First-principles data

When orthorhombic PdS2F in C222_1 is calculated with hybrid DFT (HSE06), the calculated band gap is 0.00 eV.
We ran HSE12 on tetragonal Ca-Ti-Cu compound CaTiCu2 in P4/mmm and found that its calculated band gap is 0.00 eV.
We ran DFT (r2SCAN) on tetragonal LaCoSi (lanthanum cobalt silicide) in I4_1md and found that its calculated band gap is 0.00 eV.
We ran HISS on trigonal NbWSSe3 in P3m1 (P = 2 GPa) and found that its calculated band gap is 0.00 eV.
When Au4CuIn in C2/m is calculated with hybrid DFT (HSE06), the calculated band gap is 0.00 eV.
We ran HSE03 on orthorhombic Ti4Ta4SiGe3 in Amm2 (biaxially strained by -1.2% in the (100) plane) and found that its calculated band gap is 0.00 eV.
We ran WC on orthorhombic BeZnSeTe in Pmm2 and found that its calculated band gap is 1.37 eV.
When orthorhombic Ni-Cu-Ag-Al compound Ni4CuAgAl2 in Cmmm is calculated with LAK, the calculated band gap is 0.00 eV.
When monoclinic AlB3P4 in Cm is calculated with hybrid DFT (HSE06), the calculated band gap is 1.20 eV.
We ran PBE0+SOC on tetragonal ThCl4 (thorium chloride) in I4_1/amd and found that its calculated band gap is 6.08 eV.
When GaBNP in Pmc21 is calculated with r2SCAN+rVV10, the calculated band gap is 0.76 eV.
We ran r2SCAN0 on wurtzite ZnTe in P63mc (+2.4% biaxial strain in the (0001) plane, other dimensions held) and found that its calculated band gap is 3.01 eV. When ZnTe (P63mc) is measured, the band gap is 2.3 eV (nanostructure, micro-photoluminescence of single nanowires at room temperature).
When rhombohedral MgZnSe2 (magnesium zinc selenide) in R3m (biaxially strained by +1.5% in the (0001) plane) is calculated with hybrid DFT (HSE06), the calculated band gap is 2.58 eV.
We ran hybrid DFT (HSE06) on monoclinic InAlSTe in Pm (biaxially strained by -1% in the (001) plane) and found that its calculated band gap is 1.09 eV.
We ran hybrid DFT (HSE06) on orthorhombic CdZnSSe in Pmn2_1 and found that its calculated band gap is 2.27 eV. Experimentally, Cd0.5Zn0.5S0.5Se0.5 (wurtzite, P63mc) has a band gap of 2.43 eV (film, 300 K, optical transmission).
We ran r2SCAN+D3(BJ)-ATM on PdF4 in Fdd2 (+2.4% biaxial strain in the (001) plane) and found that its calculated band gap is 1.25 eV.
When Y2ScAlO6 in C2/m is calculated with DD-r2SCANH, the calculated band gap is 6.94 eV.
We ran HSE03 on trigonal Mo-Zn compound Mo2Zn in P-3m1 and found that its calculated band gap is 0.00 eV.
We ran DD-RSH-CAM on monoclinic Al2SSeTe in Cm (same cell size and shape as Ga2SSeTe) and found that its calculated band gap is 2.57 eV.
We ran HISS on Ga2AlAsSb2 in P3m1 and found that its calculated band gap is 0.32 eV.
We ran PBEsol+D3(BJ) on InPS3Se in P1 (-3% uniaxial strain along [001]) and found that its calculated band gap is 2.02 eV.
We ran DFT (PBEsol) on LiBeP in P4/nmm (+0.75% uniaxial strain along [001]) and found that its calculated band gap is 1.07 eV.
We ran vdW-DF3-opt2 on WSnO4 in Pnna (+1.5% biaxial strain in the (001) plane) and found that its calculated band gap is 1.76 eV. Measurements on unstrained WSnO4 (α, Pnna) find a band gap of 1.7 eV (approximate).
When BaReN3 in Cmcm is calculated with DFT (PBEsol), the calculated band gap is 0.00 eV.
We ran MVS on orthorhombic Ga2PSb in Pmc2_1 and found that its calculated band gap is 1.03 eV.
When orthorhombic Mg3HgS3Te in Pmm2 is calculated with M08-HX, the calculated band gap is 3.65 eV.
When orthorhombic V-Pt compound V2Pt in Fmmm is calculated with hybrid DFT (HSE06), the calculated band gap is 0.00 eV.
We ran DFT (r2SCAN) on tetragonal Sr2IrZnC (strontium iridium zinc carbide) in P4/mmm and found that its calculated band gap is 0.00 eV.
We ran revM11 on orthorhombic CuAlSTe in I2_12_12_1 and found that its calculated band gap is 6.40 eV.
We ran HSE03 on trigonal Ba-La-Zn-In compound BaLaZn3In in P3m1 and found that its calculated band gap is 0.00 eV.
When HfCoNiIn in I-4m2 is calculated with hybrid DFT (HSE06), the calculated band gap is 0.00 eV.
We ran hybrid DFT (HSE06) on hexagonal MnCoGe in P6_3/mmc (biaxially strained by +0.8% in the (10-10) plane) and found that its calculated band gap is 0.00 eV.